Calculated properties

Q: What does GGA-PBE give for rhombohedral Mo4AlCrN6 (R3)?
A: The density of states within about 0.4 eV of the Fermi level is 0.393 states/eV per atom.

Task: estimate the PBEsol+D3 result for a two-dimensional crystal of beta-gallium selenide (P63/mmc) (2 monolayers).
Answer: calculated smallest direct gap 1.591 eV
In experiments on bulk GaSe (P63/mmc), the smallest direct gap is 1.97 eV (powder, diffuse reflectance).

Q: What does r²SCAN+D3(BJ)-ATM give for the orthorhombic La3Sc(100) surface (Imm2) (5.4 Å thick)?
A: The density of states within about 0.2 eV of the Fermi level is 1.594 states/eV per atom.

Task: estimate the GGA-PBE result for tetragonal SiGe (I-4m2).
Answer: calculated widest gap near the Fermi level 0.423 eV and calculated gap between filled and empty levels 0.423 eV
In the lab, Si0.5Ge0.5 (alloy, amorphous) shows an optical gap of 1.45 eV (film, hydrogenated a-Si,Ge:H, about 50 at.% Ge, glow discharge, Tauc plot).

Task: estimate the LDA result for the monoclinic PdNiGeSi(001) surface (P21/m) (6.0 Å thick) (remark: doubtful: it includes the strain energy of another functional's geometry).
Answer: surface energy 1.6 J/m2

Task: estimate the PW91 result for monoclinic PtCoNi2Si4 (Pm).
Answer: volume 13 Å³/atom

Task: estimate the GGA-PBEsol result for the (0001) surface of rhombohedral Sb (R-3m) (14.7 Å film).
Answer: surface energy 0.3 J/m2

Q: What does GGA-PBE give for orthorhombic W2MoSi6 (Fmmm)?
A: The bulk modulus is 214 GPa.

Task: estimate the PBE+D3(BJ) result for Cl substituting for S in MoSSe (P-6m2) (1 in 8).
Answer: lattice constant a 3.220 Å, lattice constant c 12.40 Å, mean distance from the doped site to its 3 nearest neighbours 2.531 Å and change in volume per atom 0.648 %

Task: estimate the GGA-PBEsol result for the orthorhombic Ga3AsBi2(010) surface (Imm2) (13.0 Å thick).
Answer: surface energy 0.4 J/m2

Task: estimate the r²SCAN+rVV10 result for a two-dimensional crystal of orthorhombic lead(II) bromide (Cmce) (number of layers: 1).
Answer: ionization energy 7.3 eV

Q: What does GGA-PBE give for LaLuY2O6 (P3m1)?
A: The energy of formation is -3.5 eV/atom.

Task: estimate the GGA-PBE result for a neutral Te vacancy in Cu3TeS3Cl (Cm) (under +0.5% of biaxial strain in the (11-20) plane, 32-atom cell, from the pure elements).
Answer: defect formation energy 1.6 eV

Task: estimate the PBE+D3(BJ) result for a two-dimensional crystal of tetragonal barium tetrafluorostannate (P4/nmm) (number of layers: 1).
Answer: ionization energy 5.6 eV

Q: What does GGA-PBEsol give for Sr11In3Al4 (Fm-3m)?
A: The lattice constant a is 17.31 Å.

Task: estimate the r²SCAN+rVV10 result for a neutral V_Nb center (site 2 of 2) in orthorhombic Nb2WMoS8 (Pmm2) (supercell of 24 atoms).
Answer: density of states within about 0.4 eV of the Fermi level 0.278 states/eV per atom

Task: estimate the WC result for the cubic VMn(110) surface (Pm-3m) (4.1 Å thick) (remark: doubtful).
Answer: density of states within about 0.2 eV of the Fermi level 1.393 states/eV per atom

Task: estimate the PET-OMat-S (machine-learned potential) result for the beta-germanium nitride(0001) surface (P63/m) (7.8 Å thick).
Answer: surface energy 2.0 J/m2

Q: What does PET-OMat-S (machine-learned potential) give for the (001) surface of PdF2 (Pa-3) (7.9 Å film) (remark: doubtful: the cells may differ in a second way, such as a distortion that only some of them made, so their differences needn't come from the stated change)?
A: The surface energy is -0.2 J/m2.

Q: What does GGA-PBE give for a neutral V_C center (next to 3 Ge and 1 Si) in rhombohedral GeSiC2 (R3m) (supercell of 28 atoms)?
A: The net spin moment of the cell is 2 μB and the largest spin moment on one atom is 0.171 μB.

Task: estimate the LDA result for the orthorhombic TiTaAl4(010) surface (Amm2) (5.8 Å thick).
Answer: work function 4.5 eV

Task: estimate the GGA-PBE result for a neutral V_Sc center in hexagonal ScAu3 (P63/mmc) (supercell of 24 atoms).
Answer: density of states within about 0.4 eV of the Fermi level 0.512 states/eV per atom

Q: What does LDA give for a (100)-oriented slab of AlCu (t ≈ 11 Å, outermost Al atoms replaced with Sn)?
A: The work function is 4.4 eV.

Q: What does AM05 give for an In_Sn center in orthorhombic SrSnS3 (Pnma) (with 12.5% indium) (remark: doubtful)?
A: The net spin moment of the cell is 0.150 μB and the largest spin moment on one atom is 0.042 μB.